Computed values

formula  symmetry  case  functional  remark  result  measured
Bi2 Co3 O9  I23  -  DFT-r2SCAN  -  formation energy -1.16 eV per atom  -
As3 Cu1 K3 Li1 Si1  P2₁/m  -  r2SCAN with independent particles and HSE06's gap, where absorption reaches 1 per μm  by direct transitions alone, 0.71 eV above the indirect gap  photon energy at which absorption reaches 1 per μm 1.74 eV  -
B2 F8 Mg1  P-3m1  -  GW (G₀W₀@r2SCAN)  -  computed band gap 14.12 eV  -
Mg1 O6 Rh2 Ti1  Pc  -  r2SCAN+U  -  bulk modulus 216 GPa  -
Cu1 Mg1 Zn1  Imma  spin-orbit: if heavy  phonons alone in r2SCAN, at 300 K  -  phonon-limited resistivity at 300 K 5.17 μΩ cm; mean free path of electrons at 300 K in r2SCAN, with any correction for spin-orbit coupling 26.1 nm  -
O5 S2 Ti2 Y2  I4/mmm  temperature: 300  Boltzmann equation in PET-MAD, on a structure that the potential relaxed and DFT didn't  -  share of the lattice thermal conductivity that is tunnelling between modes at 300 K by the Boltzmann equation in a learned potential 7.37 %; share of the heat-carrying phonons' scattering that is by four-phonon collisions at 300 K by the Boltzmann equation in a learned potential 5.6 %; free path beyond which half of the heat is carried at 300 K by the Boltzmann equation in a learned potential 18.0 nm; lattice thermal conductivity along a at 300 K by the Boltzmann equation in a learned potential 8.03 W/(m K); lattice thermal conductivity along b at 300 K by the Boltzmann equation in a learned potential 8.03 W/(m K); lattice thermal conductivity along c at 300 K by the Boltzmann equation in a learned potential 3.07 W/(m K)  -
Cu4 Sn1 Zn3  Im-3m  -  DFT-r2SCAN  -  density 8.66 g/cm³; energy above competing phases 113 meV/atom; cohesive energy 2.88 eV/atom; states at Fermi level 0.19 per eV per atom  -
Co2 Li1 Si1  Fm-3m  (331)-oriented surface, no spin  DFT-r2SCAN  -  surface energy 2.36 J/m²  -
Na1 Sb1 Sn1 Zn1  P2₁2₁2₁  -  DFT-r2SCAN  -  bulk modulus 41 GPa  -
Ge1 Hf3 O12 Ti2  I4₁/a  -  G0W0 with spin-orbit coupling  -  computed band gap 5.31 eV  -
In14 Mg3 N24 Sn3 Y4  P3  -  DFT-r2SCAN  -  net magnetic moment 0.00 μB per atom  -
Bi2 C3 O9  R3m  -  r2SCAN+rVV10  -  volume 11.5 Å³ per atom  -
Hf3 K2 O8  P2₁/m  -  r2SCAN0  without LO-TO splitting  highest zone-center phonon frequency 1011 cm⁻¹  -
Al1 C2 Ti3  P6₃/mmc  -  DFT-r2SCAN  -  shear modulus 139 GPa; Young's modulus 326 GPa  shear modulus 124 GPa (295 K, pulse-echo ultrasound), Young's modulus 260 GPa (polycrystal, nanoindentation)
Ga1 Mo1 Nb4 Sn2  I4/mcm  -  Meep, on r2SCAN  -  contrast of the mask's dense lines 96.1 %; mask's difference in best focus between two pitches 5.7 nm  -
In1 O3 Ta1  Fd-3m  -  DFT-r2SCAN  -  volume 14.8 Å³ per atom  -